Simulation summary

## K3MnFeS4 (space group P1)
HSE06 results
calculated band gap: 2.64 eV

## Rb2AgCuF6 (space group Fm-3m)
HSE06 results
calculated band gap: 2.10 eV

## HgTi2N2Cl4 (space group C2/c)
HSE06 results
calculated band gap: 1.59 eV

## titanium difluoride (space group Fm-3m)
PBE results
calculated band gap: 0.99 eV

## lithium nickel oxide (space group C2/c)
r²SCAN+U results
calculated band gap: 0.28 eV
experiment: LiNiO2 (R-3m): band gap 0.4 eV (powder)

## CaAl2Sb2O7 (space group R32)
HSE06 results
calculated band gap: 4.30 eV

## spinel magnesium thiochromite
r²SCAN+rVV10 results
calculated band gap: 1.66 eV

## ordered Rb0.5K0.5NbO3 (space group Cm)
an optimally tuned hybrid with spin-orbit coupling results
calculated band gap: 4.24 eV